First-principles data

zincblende magnesium telluride, uniaxially strained by -4.5% along [111] by DFT (PBEsol) => volume 32.7 Å³ per atom; vs measured: unstrained MgTe (P63mc): volume 33.00 Å³/atom (diffraction)